Tl3InGa2C3 (#189) was studied in DFT (PBEsol), where its lowest optical phonon frequency at Γ (imaginary shown as negative) equals -36.41 cm-1.
A neutral missing tantalum atom (V_Ta) in a sheet of TaMoS4 (vs. pure elements, 36 atoms/cell) was studied in PET-MAD-S 1.6 (machine-learned potential), where its formation enthalpy equals 7.09 eV.
Neutral antisite selenium on the tin sublattice (Se_Sn) in TiSnS3Se (#156) (24 atoms per supercell) was studied in PBE+D3(BJ), where its average displacement of first-nearest-neighbor atoms away from the defect site equals -0.030 Å and its maximum displacement of a host atom from its unrelaxed position equals 0.037 Å.
The neutral indium self-interstitial (In_i) in In3GaS6 (#146) (vs. pure elements, 30 atoms/cell) was studied in DFT (PBEsol), where its formation enthalpy equals 1.29 eV.
A neutral missing strontium atom (V_Sr) in SrZrAs2 (#166) (28 atoms per supercell) was studied in DFT (LDA), where its density of states within about 0.4 eV of the Fermi energy equals 0.282 states/eV per atom.
The (010) surface of GeSiN2O (Cc) (5.7 Å film) was studied in SevenNet-0 (machine-learned potential), where its γ_surf equals 1.78 J/m².
Within MACE-MPA-0 (machine-learned potential), wolframite-type MgWO4 is found to have a V/N of 11.5 Å³ per atom. Experimentally, it has a volume of 10.98 Å³/atom (diffraction).
Within DFT (PBEsol), Sc3Al2N5(100) (#12) (13.2-Å-thick slab) is found to have an EA of 3.17 eV.
Arsenic substituting for silicon (As_Si) in Ba3Al3SiGe2 (#155) (1 out of 4) was studied in rev-vdW-DF2 (remark: doubtful: it includes the strain energy of another functional's geometry), where its substitution energy equals -0.64 eV.
PdSn4 (#68) was studied in DFT (PBE), where its ΔH_f equals -0.19 eV atom⁻¹. In experiments on PdSn4 (Ccce), the formation enthalpy is -135 kJ/mol.
A nanosheet of B2CTe (#160) (thickness of 2 layers) was studied in rVV10, where its average nearest-neighbour interatomic distance equals 1.801 Å, its height difference Δz between the highest and lowest atoms equals 9.291 Å and its average interlayer distance d equals 6.202 Å.
Within optB88-vdW, Si2CN4 (#41) (remark: doubtful: it includes the strain energy of another functional's geometry) is found to have a ΔH_f of -0.77 eV atom⁻¹.
Within revPBE, a neutral Zn vacancy (site 2 of 2) in 4H-ZnS (P63mc) (32-atom cell, Zn-rich) (remark: doubtful: it includes the strain energy of another functional's geometry) is found to have a formation enthalpy of 3.86 eV.
Within AM05, TiNbRu2 (#123) is found to have a density of states within about 0.2 eV of the Fermi energy of 0.748 states/eV per atom and a Fermi velocity averaged over the Fermi surface of 3.558 10⁵ m/s.
Mo3ReS5Se3 (#6) was studied in PET-MAD-S 1.6 (machine-learned potential) (remark: doubtful: it includes the strain energy of another functional's geometry), where its ΔH_f equals -0.74 eV atom⁻¹.
Fe2SeTe (#59) was studied in DFT (PBEsol), where its magnetization M equals 0.79 μB per atom.
A neutral Sb vacancy (next to 3 Se and 3 Te) in Sb4SeTe5 (C2/m) (30-atom cell, from the pure elements) was studied in PET-OMat-S+D3(BJ) (machine-learned potential), where its formation enthalpy equals 1.51 eV.
WMo(010) (#65) (4.4-Å-thick slab) was studied in vdW-DF, where its density of states within about 0.2 eV of the Fermi energy equals 0.979 states/eV per atom.
A neutral missing barium atom (V_Ba) in Ba2SrWO6 (#148) (30 atoms per supercell) was studied in DFT (r2SCAN), where its cell spin magnetic moment equals 1.999 μ_B and its highest spin magnetic moment among all atomic sites equals 0.536 μ_B.
Neutral antisite carbon on the sulfur sublattice (C_S) in Na4CaCS (#187) (28 atoms per supercell) was studied in DFT (PBEsol), where its average displacement of first-nearest-neighbor atoms away from the defect site equals -0.095 Å and its maximum displacement of a host atom from its unrelaxed position equals 0.133 Å.
A nanosheet of SiSSe (#156) (1-layer slab) was studied in optB86b-vdW, where its cleavage energy equals 0.35 J/m².
InTaO2S2(100) (#65) (10.1-Å-thick slab) was studied in DFT (PBE), where its γ_surf equals 0.92 J/m².
A neutral Mo vacancy in MoVSTe3 (P3m1) (24-atom cell, from the pure elements) was studied in PBE+D3(BJ), where its formation enthalpy equals 2.95 eV.
Within DFT (PBEsol), K3Ag6NbP2S12 (I222) (remark: doubtful: it includes the strain energy of another functional's geometry) is found to have a ΔH_f of -0.55 eV atom⁻¹.